Simulation summary

Ta4VC5 in R-3m, #166, (0001) biaxial strain, ε∥ = +2%, ε⊥ = 0 by optB88-vdW => density of states within about 0.2 eV of the Fermi level 0.419 states/eV per atom
CoNiSi2 in Pmn21 by LDA (remark: doubtful: it includes the strain energy of another functional's geometry) => formation energy -0.64 eV per atom
MgZnW2O8 in P2, #3 by PBE => lattice constant a 4.738 Å, lattice constant b 5.780 Å, lattice constant c 4.982 Å, density 7.124 g/cm³, mean distance to the nearest neighbour 1.893 Å, β of the conventional cell 90.64 °
Sc2HfO5 in Cmc21, #36, under uniaxial strain of -3.6% in the [100] direction by PBEsol => lattice constant a 3.790 Å, lattice constant b 10.51 Å, lattice constant c 10.50 Å, density 5.536 g/cm³, mean distance to the nearest neighbour 2.016 Å, shortest distance from O to its first shell of neighbours 1.984 Å
24R-zinc sulfide in R3m, #160, +1.5% (11-20) biaxial strain by PET-OMat-S (machine-learned potential) => volume 20.6 Å³ per atom [measured: unstrained ZnS (4-layer polytype, P63mc): volume 19.81 Å³/atom (diffraction)]
Al4C2Sn in R3m, #160 by vdW-DF-cx => density of states within about 0.2 eV of the Fermi level 0.234 states/eV per atom
Ag2Sb in P4/nmm, #129 by PBEsol => volume 20.2 Å³ per atom
gamma-tellurium dioxide, -0.75% (001) biaxial strain by PBE+D3(BJ) => calculated band gap 2.91 eV [measured: unstrained TeO2 (amorphous): optical gap 3.79 eV (UV optical absorption)]
LiPTeO6 in Imma, #74 by MACE-MPA-0 (machine-learned potential) => shear modulus (Hill average) 93.58 GPa, Young's modulus (Hill average) 227.8 GPa, Poisson's ratio (Hill average) 0.217, longitudinal speed of sound in a polycrystal 8.005 km/s, transverse speed of sound in a polycrystal 4.812 km/s, elastic Debye temperature 693.3 K
YInTaNbO8 in P2, #3 by PBEsol => mean electron effective mass 1.86 electron masses
wurtzite AlP in P63mc by PBEsol => calculated band gap 1.82 eV [measured: AlP (phase not stated): band gap 2.45 eV (approximate)]
GaAlB2N4 in Amm2, #38, uniaxial ε_[100] = +2%, ε⊥ = 0 by r2SCAN => hole mass (harmonic mean over directions) 0.609 m_e, energy relative to the unstrained cell 5.298 meV/atom, uniaxial stress, positive in tension 10.38 GPa
MoRu in P4/mmm, #123 by PET-OMat-S (machine-learned potential) => volume 14.8 Å³ per atom
HfTi6C2N5 in R3m by PBEsol => volume 9.8 Å³ per atom
AlNbAs2Br2, two-dimensional structure, ε_biax = +0.8% in plane by LDA => calculated band gap 0.51 eV
ordered Ga2S1.5Te1.5 in C2/m, #12, pressure: 3 GPa by r2SCAN+D3(BJ) => density of states within about 0.2 eV of the Fermi level 0.217 states/eV per atom
ordered Hf0.5Ti0.5O2 in Pmc21, #26, -1.5% (100) biaxial strain by r2SCAN => calculated band gap 3.19 eV [measured: Hf0.5Ti0.5O2 (orthorhombic, Pbcn): optical gap 3.42 eV (film, annealed, indirect allowed transition, XPS Hf:Ti 0.38:0.62, optical absorption)]
FeB-type titanium monoboride, +0.8% (001) biaxial strain by PBEsol => density of states within about 0.2 eV of the Fermi level 0.501 states/eV per atom, energy relative to the unstrained cell 1.686 meV/atom, mean in-plane stress, positive in tension 4.287 GPa
Ge5Si in P3m1, #156, +1.5% (11-20) biaxial strain by PBE => energy relative to the unstrained cell 4.619 meV/atom, mean in-plane stress, positive in tension 2.064 GPa
h-ScN in P63/mmc by PET-OMat-S (machine-learned potential) => shear modulus (Hill average) 75.04 GPa, Young's modulus (Hill average) 193.6 GPa, Poisson's ratio (Hill average) 0.290
SrPbSn2O6 in I-42m, -1% uniaxial strain along [110] by PBE => lattice constant a 5.733 Å, lattice constant c 8.405 Å, density 7.553 g/cm³, mean distance to the nearest neighbour 2.188 Å, shortest distance from Sn to its first shell of neighbours 2.067 Å, longest distance from Sn to its first shell of neighbours 2.103 Å
lithium manganese phosphate in P-421m, #113 by PBEsol (remark: not the ground state) => volume 12.5 Å³ per atom [measured: LiMnPO4 (Pnma): volume 10.81 Å³/atom (diffraction)]
Li2TaNbO6 in P4/m, at 5 GPa by MS2 => hole mass (harmonic mean over directions) 1.758 m_e
ordered Hf0.5Zr0.5Se2 in R-3m, #166 by r2SCAN => density of states at the Fermi level 0.168 states/eV per atom